First-principles data

crystal	symmetry	case	method	result	observed
Hf₄Ir₃Cu	No. 6	-	DFT (r2SCAN)	shear modulus 54 GPa; Young's modulus 148 GPa	-
HfFeSi₃	No. 71	-	DFT (r2SCAN)	formation energy -0.46 eV per atom	-
CrB-type strontium monosilicide	No. 63	spin-restricted	DFT (r2SCAN)	formation energy -0.55 eV per atom	SrSi (Cmcm): formation enthalpy = -103.4 kJ/mol (powder, 298 K, Knudsen effusion mass spectrometry and weight loss)
Fe₂Cr₂O₉	No. 2	-	r2SCAN+U+rVV10	largest atomic moment 3.68 μB; magnetisation 0.00 T	-
Heusler Co₂MnSb	-	-	DFT (r2SCAN)	shear modulus 89 GPa; Young's modulus 230 GPa	-
MgFe2ZnGe2	P4/nmm	double counting: fixed, bands: r2scan, kelvin: 600	r2SCAN+DMFT at 600 K with a fixed double counting, paramagnetic	paramagnet's gap by DMFT 0.0 eV	-
tristrontium diantimonide (Sr₃Sb₂)	No. 62	spin-restricted	DFT (r2SCAN)	volume 38.1 Å³ per atom	-
WMn₃Al₄Si₄	No. 129	-	DFT (r2SCAN)	volume 12.6 Å³ per atom	-
Mg₃NTe₂	No. 139	-	r2SCAN+rVV10	formation energy -0.63 eV per atom	-
CoC	P3m1	-	r2SCAN+rVV10	formation energy 0.07 eV per atom	-
CsSrI3	Cmcm	-	SCAN	density 4.20 g/cm³	CsSrI3 (Cmcm): density = 4.25 g/cm³ (single crystal, Eu-doped)
antimony (Sb)	No. 74	(112) slab	r2SCAN+D4	surface energy 0.40 J/m²	-
MgAuScSiS₄	No. 12	-	r2SCAN+rVV10	volume 24.2 Å³ per atom	-
magnesium fluoride (MgF₂)	No. 224	-	diffusion Monte Carlo on cohesion (with LDA's fixed nodes)	cohesive energy by diffusion Monte Carlo 4.72 eV per atom	MgF2 (P42/mnm): cohesive energy = 1471 kJ/mol, or 5.082 eV per atom (atomization energy of the solid, per formula unit)
barium sulfate (BaSO₄)	No. 215	-	hybrid DFT (HSE06)	theoretical band gap 6.94 eV	-
LiCuMg₅NiO₈	No. 71	double counting: following, bands: r2scan, kelvin: 600	r2SCAN+DMFT at 600 K, paramagnetic	gap of the paramagnet by DMFT 4.0 eV; paramagnet's largest lasting local moment along one axis by DMFT 1.84 μB; largest instantaneous local moment along one axis by DMFT 1.88 μB	-